Compound	Space group	Case	Method	Remark	Result	measured
BaSr₂Ti₃O₉	Cmmm, orthorhombic	+2% (001) biaxial strain, out-of-plane dimension fixed	GGA-PBEsol	-	average nearest-neighbour interatomic distance 2.144 Å; minimum distance from Ba to its nearest neighbors 2.831 Å; first-shell Ba bond distance (max.) 2.880 Å	-
wurtzite GaN	-	(112̄0)-plane biaxial strain: +3%	GW (G₀W₀@PBE)	-	calculated smallest direct gap 2.079 eV	unstrained GaN (wurtzite, P63mc): band gap = 3.51 eV (2 K)
Hf3ZrO8	Pmm2	-	r²SCAN	-	calculated smallest direct gap 5.035 eV	-
Ca₃Mn₂O₈	R3̄m, rhombohedral	-	PBEsol+U	-	magnetization M 0.3 μ_B/atom	-
C40 NbSi₂	-	-1.5% uniaxial deformation along [11̄00]	AM05	-	calculated energy gap 0.0 eV	unstrained NbSi2 (P6222): band gap = 0 eV (a metal, no gap)
NaScSe₂	I4₁/amd, tetragonal	-	PET-MAD-S 1.6 (machine-learned potential)	-	volume per atom 22 Å3/atom	-
LaGaIn₂O₆	R3, rhombohedral	-	GGA-PBE	doubtful	hole eff. mass (directional harmonic avg.) 3.074 mₑ	-
B2 TaRu	-	-	MS2	-	density of electronic states g(E) within roughly 0.2 eV on either side of the Fermi level 1.478 states/eV per atom; mean carrier speed at the Fermi energy 3.111 10⁵ m/s	-
SnSi₄	R3m, rhombohedral	-	GGA-PBEsol	-	volume per atom 23 Å3/atom	-
HfNbCN	P4/mmm, tetragonal	keeping the TiNbCN lattice	GGA-PBEsol	-	C13 153.5 GPa; C33 1027 GPa; C44 183.0 GPa; polycrystalline Poisson's ratio ν (Hill average) 0.259; speed of sound (longitudinal, polycrystalline) 8.020 km/s; shear sound speed (polycrystalline) 4.571 km/s	-
ZrSe₂	P2₁/c, monoclinic	-	LDA	-	total energy with respect to the Pca21 structure -36.52 meV per atom	-
HfTi₃O₈	Immm, orthorhombic	(001)-plane biaxial strain: +1.5%	GGA-PBEsol	-	first-shell O bond distance (max.) 2.079 Å; strain perpendicular to the (001) plane -0.504 %	-